Computed values

[PET-OMat-S (machine-learned potential)] gahnite (zinc aluminate), under uniaxial strain of -0.75% in the [111] direction: volume = 9.7 Å³ per atom [experiment: unstrained ZnAl2O4 (Fd-3m): volume 9.46 Å³/atom (diffraction)]
[BLYP] ScCu4In intermetallic (F-43m, cubic): volume = 15.7 Å³ per atom
[GGA-PBEsol] BaCuSnGe2 (barium copper tin germanide) (I4mm, tetragonal): volume = 22.4 Å³ per atom
[PET-OMat-S+D3(BJ) (machine-learned potential)] ScAl2N3 (scandium aluminum nitride) (Imm2, orthorhombic): volume = 11.6 Å³ per atom